Calculated properties

- AlSb (F-43m), (110) surface, 8.7 Å film: PBEsol mean nearest-neighbour distance 2.651 Å, distance between the top and bottom atomic planes of the slab 7.105 Å, shortest interatomic distance 2.641 Å
- GaMg6Sb (Pmm2), neutral antisite magnesium on the antimony sublattice (Mg_{Sb}), 32-atom cell, from the pure elements: r2SCAN (remark: doubtful) energy of formation 0.49 eV
- Bi4O4I3Br (Pm): SevenNet-0 (machine-learned potential) (remark: doubtful: it relaxed to a cell whose proportions differ from the given one's by over 8%) ΔE_f -1.00 eV atom⁻¹
- NaBi (P4/mmm), (110) surface, 12.0 Å film: PET-OMAD-S (machine-learned potential) surface energy γ 0.35 J/m^2
- wurtzite ZnSe, (11-20) surface plane, 8.1 Å film: HSE06+D3(BJ) conduction band minimum below the vacuum level 3.26 eV [expt.: ZnSe (F-43m): electron affinity 4.09 eV (approximate value)]
- MoSeTe (P-3m1), two-dimensional (2D) nanosheet, 4 layers: PBE+D3(BJ) mean nearest-neighbour distance 2.598 Å, geometric thickness (center to center of the outermost atoms) 23.51 Å, average spacing between adjacent layers 6.697 Å
- MnMgGe (P4/nmm), (001) surface plane, 6.4 Å film: PBEsol surface energy γ 0.92 J/m^2
- Bi2O2Se (I4/mmm), (101) surface plane, 11.2 Å film: PBE mean nearest-neighbour distance 2.364 Å, distance between the top and bottom atomic planes of the slab 9.778 Å, shortest interatomic distance 2.180 Å
- HfGe2N4 (Fd-3m): BLYP (remark: doubtful: it includes the strain energy of another functional's geometry) excess enthalpy over a mechanical mixture of Fd-3m Ge3N4 and Fd-3m Hf3N4 147.7 meV/atom
- AlGaInAs3 (P3m1), (11-20) surface plane, 8.2 Å film: HSE06@PBE calculated band gap 1.71 eV
- Al3CuNi2 (Cmmm), (010) surface plane, 18.4 Å film: MACE-MPA-0 (machine-learned potential) surface energy γ 1.46 J/m^2
- MgZnO2 (P3m1), neutral Zn vacancy (site 3 of 3), 36-atom cell: PBE (remark: doubtful: the moment doesn't fit the electron count, so bands are partly filled on this k-mesh) calculated largest eigenvalue gap in the neighborhood of the Fermi level 1.609 eV, calculated gap between the highest occupied and lowest unoccupied levels 0.000 eV [expt.: Mg0.5Zn0.5O (alloy): band gap 4.5 eV (film, metastable solid solution)]
- Fe2BaSe3 (Pnma): r2SCAN (remark: not the ground state) net magnetic moment μ 1.15 μB/atom
- Nb4Se3S5, two-dimensional (2D) nanosheet: rSCAN (remark: doubtful) electronic DOS in a window of about ±0.4 eV centered on the Fermi energy 0.650 states/eV per atom
- InSc2N3 (I4/mmm), (110) surface plane, 9.2 Å film: LDA calculated band gap 1.01 eV
- Ga3Te2Se (Cm): HSE06@PBE calculated band gap 1.26 eV [expt.: Ga3Te2Se (alloy, C2/m): band gap 1.78 eV (nanostructure, room-temperature photoluminescence)]